Calculated properties

r²SCAN gives SnMoTe4 (P2/m) an electronic density of states near the Fermi level (within about 0.2 eV) of 0.597 states/eV per atom. LAK gives cubic K2TaNbO6 (#225) a calculated Eg (direct) of 2.446 eV. PET-OMat-S (machine-learned potential) gives Sn3Si5 (Pm) a volume per atom of 26 Å3/atom. GGA-PBE gives orthorhombic TiCr2Ge6 (#21) (-1.5% equibiaxial strain in (001)) (remark: doubtful) an electronic density of states near the Fermi level (within about 0.2 eV) of 0.343 states/eV per atom and a DOS spin polarization near EF of -24.06 %. r²SCAN predicts that cubic SrCdDySbO6 (#216) has a total magnetic moment per atom of 0.5 μB per atom. GGA-PBE gives orthorhombic Y2In2AlN5 (#44) (at p = 9 GPa) a longest center-to-vertex distance in the In coordination polyhedron of 2.402 Å and a volumetric change of -4.779 %. GGA-PBEsol predicts that eulytine (bismuth orthosilicate) (+1.6% [001] uniaxial strain) has a mass density of 6.730 g cm⁻³, a mean distance to the closest neighbouring atom of 1.757 Å, a smallest first-neighbour distance of bismuth of 2.186 Å, a longest center-to-vertex distance in the Bi coordination polyhedron of 2.201 Å and an average transverse strain of -0.242 %. As measured, unstrained Bi4Si3O12 (eulytite, I-43d) has a density of 6.6 g/cm³ (298 K, specific gravity). r²SCAN gives trigonal ordered Ta0.25Nb0.75N (#156) (at p = 9 GPa) an electronic density of states near the Fermi level (within about 0.2 eV) of 0.478 states/eV per atom. GGA-PBE gives tetragonal ordered PbS0.5Te0.5 (#123) a cell parameter a of 4.472 Å, a c of 6.330 Å, a mass density of 7.530 g cm⁻³ and a mean distance to the closest neighbouring atom of 3.162 Å. GGA-PBEsol predicts that face-centered cubic cobalt (+2.4% equibiaxial strain in (001)) has a volume per atom of 11 Å3/atom. As measured, unstrained Co (Fm-3m) has a volume of 11.13 Å³/atom (291 K, diffraction). GFN1-xTB (tight binding) predicts that rhombohedral Al4Ga3As7 (#160) (R3m ordered phase, 43% dissimilar pairs) (remark: doubtful: it includes the strain energy of another functional's geometry) has a ΔE relative to the R3m ordered structure (14% unlike pairs) of -13.95 meV/atom. GGA-PBEsol gives monoclinic CoMnV2O7 (#5) (+3% [010] uniaxial strain) a longest center-to-vertex distance in the O coordination polyhedron of 2.206 Å and an average transverse strain of -0.931 %. r2SCAN+rVV10 predicts that monoclinic TaWMo2Se8 (#8) has a volume per atom of 21 Å3/atom. GGA-PBEsol predicts that SrGaGeH (P3m1) has a mass density of 5.158 g cm⁻³, a cell parameter a of 4.200 Å and a c of 4.868 Å. SCAN predicts that hexagonal GaPb3 (#194) (+1% equibiaxial strain in (0001)) has a volume per atom of 29 Å3/atom. r²SCAN gives a sheet of ordered ZrS0.5Se1.5 an E_vac − E_CBM of 5.2 eV. GGA-PBE predicts that orthorhombic K3TaNb2O9 (#65) (-0.8% equibiaxial strain in (001)) has a calculated Eg (direct) of 1.960 eV. LDA gives a sheet of ordered InTe0.5Se0.5 (strained -1.5% along both in-plane axes) (remark: doubtful) an ionization potential (IP) of 5.5 eV. GGA-PBE predicts that WReO6 (P4/mmm) (at 9 GPa) has a calculated band gap of 0.0 eV. GGA-PBE gives tetragonal LaFe2P2 (#139) a cell parameter a of 3.817 Å, a c of 10.92 Å, a mass density of 6.526 g cm⁻³, a mean distance to the closest neighbouring atom of 2.392 Å, a smallest first-neighbour distance of lanthanum of 3.154 Å and a longest center-to-vertex distance in the La coordination polyhedron of 3.330 Å. When it is measured, a = 3.838, c = 11.006 Å (295 K). MACE-MPA-0 (machine-learned potential) predicts that IrNi3 (Pmm2) has a volume per atom of 12 Å3/atom. PW91 predicts that monoclinic ordered Hf0.5Ti0.5O2 (#8) (+3% equibiaxial strain in (010)) (remark: doubtful) has an orientationally averaged effective hole mass (harmonic average) of 4.029 m0. MACE-MPA-0 (machine-learned potential) gives cubic Ag2O (Pn-3m) a longitudinal wave speed cL in a polycrystal of 3.098 km s⁻¹, a transverse acoustic velocity vT in polycrystalline form of 0.718 km s⁻¹ and a Debye characteristic temperature from elastic data of 91.80 K. In the lab, it shows a Debye temperature of 90 K. r²SCAN gives monoclinic TaNb2N3 (#10) a cell parameter a of 5.414 Å, a lattice parameter b of 3.109 Å, a c of 7.640 Å, a mass density of 10.56 g cm⁻³, a mean distance to the closest neighbouring atom of 2.173 Å and an interaxial angle β in the conventional cell of 90.13 degrees.